Zr₂Hf₄Mg₃ (No. 2), at p = 2 GPa | HISS | density of states within about 0.2 eV of the Fermi level: 0.374 states/eV per atom
SiGeTe2I2 (P-1) | r²SCAN+D3(BJ) | mean distance from Ge to its 4 nearest neighbours: 2.540 Å
Sn3S2Se4 (P3m1), -0.5% uniaxial strain along [0001] | r²SCAN+D3(BJ) | mean transverse strain: 0.034 %
MgHg3S2Te2 (R3m) | vdW-DF2 | formation energy: -0.24 eV per atom
InS (indium(II) sulfide) (No. 166), [11-20]–[0001] shear strain: +1.5% | DFT-LDA (remark: without LO-TO splitting) | highest zone-center phonon frequency: 301 cm⁻¹ [lab value: unstrained InS (Pnnm): highest zone-centre phonon 317.6 cm⁻¹ (single crystal, 300 K, Raman scattering)]
TaCu₃S₃Te (No. 160), [0001]–[1-100] shear strain: +2.25% | r²SCAN (remark: without LO-TO splitting) | highest zone-center phonon frequency: 417 cm⁻¹
YMg₆Sr (No. 123), using the CaMg₆Y cell parameters | HSE | calculated band gap: 0.00 eV
GaAlSc₂ (No. 123) | r²SCAN | volume: 18.9 Å³ per atom
Pd₈CuCo (No. 65) | r²SCAN+rVV10 | volume: 14.1 Å³ per atom
In₂Ba (No. 74) | GGA-PBEsol | lattice constant a: 5.212 Å | lattice constant b: 8.465 Å | lattice constant c: 8.476 Å | density: 6.518 g/cm³ | mean distance to the nearest neighbour: 3.147 Å
hexagonal niobium diboride, -0.8% biaxial strain parallel to (10-10) | GGA-PBEsol | density of states within about 0.2 eV of the Fermi level: 0.323 states/eV per atom | mean Fermi velocity: 8.485 10⁵ m/s | energy relative to the unstrained cell: 2.804 meV/atom | mean in-plane stress, positive in tension: -5.460 GPa
MoIr2 (Cmcm) | GGA-PBEsol | volume: 14.3 Å³ per atom
RuCa₂H₆ (No. 225) | r²SCAN | mean electron effective mass: 0.68 electron masses
Cs₂SeSO₅ (No. 1) | SevenNet-l3i5 (machine-learned potential) (remark: doubtful: the cell and its end members may not have kept one structure) | energy of mixing from Cs2Se2O5 and Cs2S2O5 in the P1 structure: 3.641 meV/atom
InSbS₄ (No. 10), uniaxially strained by -1.5% along [010], zero transverse strain | HSE06+D3 | calculated smallest direct gap: 1.634 eV | energy relative to the unstrained cell: 2.226 meV/atom | uniaxial stress, positive in tension: -1.981 GPa
AuAg₂Rb₃Cl₆ (No. 12), using the K₃Ag₂AuCl₆ cell parameters | RS-DDH | calculated band gap: 7.03 eV